In the lab, Te (P3121) shows a volume of 33.99 Å³/atom (diffraction). LDA gives Te (R-3) (remark: doubtful: it relaxed to a cell whose proportions differ from the given one's by over 8%) an average volume per atom of 32.1 Å^3/atom. HSE06 gives Ta2NbSiC4 (P3m1) an average volume per atom of 13.0 Å^3/atom. r2SCAN gives PbHgSe₂ (Pnma) an average volume per atom of 28.8 Å^3/atom. HISS predicts that TiNi₃Au₂ (Cmmm) has an average volume per atom of 13.3 Å^3/atom. r2SCAN predicts that BaAgTeF (P4/nmm) has an average volume per atom of 25.0 Å^3/atom. v2-sregTM predicts that CrFe₃Te₄ (P4̄3m) (-3% biaxial strain in the (001) plane, other dimensions held) has a net magnetic moment μ of 0.96 Bohr magnetons per atom. PET-OMAD-S (machine-learned potential) predicts that ZrTi₂C₃ (Immm) has a formation energy from the elements of -0.86 eV atom⁻¹. HSE06 predicts that SrMgAg5 (I-4m2) has a density of states within about 0.2 eV of the Fermi energy of 0.362 states/eV per atom, a Hill-averaged shear modulus GH of 19.30 GPa, a modulus of elasticity (Hill average) of 51.97 GPa, a single-crystal elastic constant C11 of 78.63 GPa, a single-crystal elastic constant C12 of 57.70 GPa and a single-crystal elastic constant C13 of 32.94 GPa. HSE06 predicts that MgCdHg₂Se₄ (I4̄2m) (+3% biaxial strain in the (110) plane) has a perpendicular strain ε⊥ along the (110) normal of -2.593 %. r2SCAN predicts that Ta5CoSi2 (P-4m2) has a density of states within about 0.2 eV of the Fermi energy of 0.622 states/eV per atom, a Hill-averaged shear modulus GH of 85.87 GPa, a modulus of elasticity (Hill average) of 227.1 GPa, a single-crystal elastic constant C11 of 382.1 GPa, a single-crystal elastic constant C12 of 124.9 GPa and a single-crystal elastic constant C13 of 112.8 GPa. r2SCAN gives Cd₃Y₃AgCuZn (P6̄) a formation energy from the elements of -0.38 eV atom⁻¹. r2SCAN predicts that Au₄Cu₃Zn (I4/mmm) has an average volume per atom of 14.8 Å^3/atom. r2SCAN gives SbGa3Se4Te2 (Cm) (remark: doubtful) an orientationally averaged effective hole mass (harmonic average) of 0.800 m₀. LC-ωPBE predicts that CsGeO₆Cl (P312) has a calculated direct band gap of 9.812 eV. PBEsol gives Hf₅Se₄ (I4/m) a bulk modulus of 97 GPa. PBEsol predicts that EuRu2SiP (I4mm) has a net magnetic moment μ of 1.34 Bohr magnetons per atom. In experiments on C2N2Se3 (Pnma), the volume is 21.32 Å³/atom (125 K, diffraction). SevenNet-l3i5+D3(BJ) (machine-learned potential) predicts that C₂N₂Se₃ (Pnma) has an average volume per atom of 20.3 Å^3/atom. As measured, GeSe (Pnma) has a volume of 22.91 Å³/atom (diffraction). r2SCAN gives GeSe (Pm3̄m) an average volume per atom of 20.7 Å^3/atom. r2SCAN gives SnPb₂STe₂ (P3̄m1) an electron band mass of 0.15 m₀. PBEsol predicts that Ta₅Os (P4/mmm) has an average volume per atom of 16.9 Å^3/atom. optB88-vdW predicts that Ti2Se3 (R-3m) (+2% uniaxial strain along [11-20]) has an average volume per atom of 21.2 Å^3/atom. r2SCAN gives InAl₅P₂As₄ (P3m1) (at 2 GPa) an average volume per atom of 22.3 Å^3/atom. PET-MAD-S 1.6 (machine-learned potential) gives Ti8Ge (I4/mmm) an average volume per atom of 16.7 Å^3/atom. r2SCAN+SOC predicts that Au2CuTiTe4 (I-42m) has a formation energy from the elements of -0.20 eV atom⁻¹.